Calculated properties

a Sn2NiAuPd(11-20) slab (space group No. 156) (8.7 Å thick) was studied in DFT (LDA) (remark: doubtful), where its mean density of states in a window of roughly ±0.2 eV centred on EF equals 0.517 states/eV per atom.
Within hybrid DFT (HSE06), v(V)⁰ (site 4 of 4) in RuV15 (space group No. 221) (32 atoms/cell) is found to have a mean density of states in a window of roughly ±0.4 eV centred on EF of 1.025 states/eV per atom.
A (111) slab of ordered W0.5Mo0.5 (thickness of about 7 Å, with substitution of the outermost W by Ru) was studied in HISS, where its theoretical band gap equals 0.00 eV.
Within DFT (r2SCAN), WVO5 (space group No. 85) is found to have a largest atomic spin magnetic moment of 0.972 Bohr magnetons and a median ħω of optical transitions of 6.332 eV.
Te(In) in wurtzite indium(III) phosphide (space group No. 186) (on 1 of 24 sublattice sites) was studied in evGW0@r2SCAN, where its theoretical largest gap near EF equals 0.732 eV and its theoretical E_LUMO − E_HOMO equals 0.732 eV. Measurements on InP (P63mc) find a band gap of 1.42 eV (nanostructure, 300 K, photoluminescence).
Within r2SCAN+rVV10, Ti2CaO4 (space group No. 63) is found to have a mean density of states in a window of roughly ±0.4 eV centred on EF of 0.413 states/eV per atom.
Within DFT (r2SCAN), an AuCsSe2S(001) slab (space group No. 15) (3.5 Å thick) is found to have a conduction band minimum below the vacuum level of 2.71 eV.
Within AM05, In(Au) in SnAuCo2 (space group No. 47) (25% In-doped, +1% (100) epitaxial strain ({110} in tetragonal indexing)) is found to have a mean density of states in a window of roughly ±0.4 eV centred on EF of 1.162 states/eV per atom, a spin polarization near EF of -27.59 %, a net spin magnetic moment per cell of 2.428 Bohr magnetons and a largest atomic spin magnetic moment of 0.343 Bohr magnetons.